{"compound": "1T-titanium diselenide", "method": "LDA", "V/N [Å3/atom]": 19.7, "experimental value": "volume 21.60 Å³/atom (diffraction)"}